DFT results

IrTiO4 (#65), point defect Rh_Ir, 1 in every 4 substituted / PBE / electronic DOS in a window of about ±0.4 eV centered on the Fermi energy: 0.360 states/eV per atom
rock-salt BiY, (001)-oriented surface, 9.5 Å thin film / RPBE (remark: doubtful: it includes the strain energy of another functional's geometry) / surface energy per unit area: 0.39 J/m²
Sc4AlN5 (C2/m), (100) surface, 9.0 Å film / PBEsol / work function Φ: 3.41 eV
TiVO4 (Cmmm), neutral Ti vacancy, 24-atom cell / PBEsol / electronic DOS in a window of about ±0.4 eV centered on the Fermi energy: 0.047 states/eV per atom
WMoPb2O8 (#82) / r²SCAN / Hill shear modulus: 26.48 GPa / polycrystalline Young's modulus (Hill): 71.17 GPa / frequency of the highest optical mode at Γ in the computed cell: 919.7 cm^-1 / formation energy referenced to the I41/a phases of PbWO4 and PbMoO4: 0.113 meV per atom / ν_VRH: 0.344 / vL (polycrystal): 3.830 km s⁻¹
NaSi2N3 (#36) / r²SCAN / lattice parameter along the a axis: 9.454 Å / lattice constant b: 5.485 Å / c lattice constant: 4.872 Å; vs experimental value: a = 9.468, b = 5.502, c = 4.878 Å (293 K, powder X-ray diffraction, on the paper's own axes)
Hf2IrAgSn2 (R3m), neutral Hf interstitial, 24-atom cell, from the pure elements / PW91 (remark: doubtful: it includes the strain energy of another functional's geometry) / formation energy: 2.90 eV
chalcopyrite InAgSe2 (#122), (110)-oriented surface, 10.9 Å thin film / PBEsol / computed energy gap: 1.06 eV; vs experimental value: bulk InAgSe2 (I-42d): band gap 1.2 eV
Ge3Sn3N8 (R-3m) / PET-OMAD-S (machine-learned potential) / cell volume per atom: 11.6 Å³ per atom
CuLaGe (#194) / PET-OMat-S (machine-learned potential) / cell volume per atom: 22.0 Å³ per atom
OsRhAl2 (Fm-3m), (110) surface, 4.2 Å film / PBEsol / average nearest-neighbour interatomic distance: 2.565 Å / film thickness (nucleus to nucleus): 2.192 Å / separation of the closest pair of atoms: 2.555 Å
alpha-PbO (P4/nmm), sheet, 1 layer / LDA / computed energy gap: 2.57 eV; vs experimental value: bulk PbO (P4/nmm): band gap 1.94 eV (300 K, optical absorption)
ilmenite-type NbLiO3, point defect Mo_Nb, 1 in every 8 substituted / WC / computed maximum bandgap in the neighbourhood of the Fermi energy: 2.772 eV / computed HOMO-LUMO gap: 0.376 eV; vs experimental value: undoped NbLiO3 (R3c): optical gap 3.7 eV (single crystal)
AlPO4 (#4) / PBE / lattice parameter along the a axis: 5.101 Å / lattice constant b: 8.481 Å / c lattice constant: 5.171 Å / ρ: 2.080 g cm⁻³ / interaxial angle β in the conventional cell: 119.5 degrees / separation of the closest pair of atoms: 1.529 Å; vs experimental value: AlPO4 (phase not stated): density 2618 kg/m³, or 2.618 g/cm³ (single crystal)
Ta2O5 (Cmmm), (110) surface, 3.7 Å film / HSE06@PBE / IP: 8.02 eV
Ga2In2AsSb3 (#8) / r2SCAN+D3(BJ) / cell volume per atom: 29.8 Å³ per atom
Al2NP (#160), (11-20)-oriented surface, 3.4 Å thin film / PBE / E_vac − E_CBM: 3.21 eV
Al8RuTaTi2 (#38), neutral point defect V_Al (next to 6 Al, 2 Ru, 1 Ta and 3 Ti), pure-element reservoirs, 36-atom supercell / PBE / formation energy: 1.80 eV
Ga4In2SeS5 (#8), 2D slab, 1-layer slab / PBE+D3(BJ) (remark: doubtful) / IP: 6.08 eV
Ga2In3PAs4 (#8), neutral point defect V_In (next to 3 As and 1 P), supercell of 30 atoms / PBE (remark: doubtful) / total spin moment ms of the cell: 0.911 μ_B
CdMgSSe (#156), (11-20)-oriented surface, 12.5 Å thin film / r²SCAN / E_vac − E_CBM: 3.85 eV
Co2Rh2Ru (#139) / PET-OMat-S (machine-learned potential) / cell volume per atom: 12.8 Å³ per atom
ordered Ge0.5Si0.5O2 (#31), (100)-oriented surface, 4.1 Å thin film / LDA / E_vac − E_CBM: 7.01 eV
HfSiO4 (Cmmm), (010) surface, 13.0 Å film / LDA / computed Eg (direct): 1.425 eV